formula	symmetry	theory	result	expt.
CaF2	Fm-3m	PBEsol	average volume per atom 13.3 Å³ per atom	volume 13.59 Å³/atom (diffraction)
InScN₂	P-4m2	PBEsol	Debye characteristic temperature from elastic data 395.5 K	-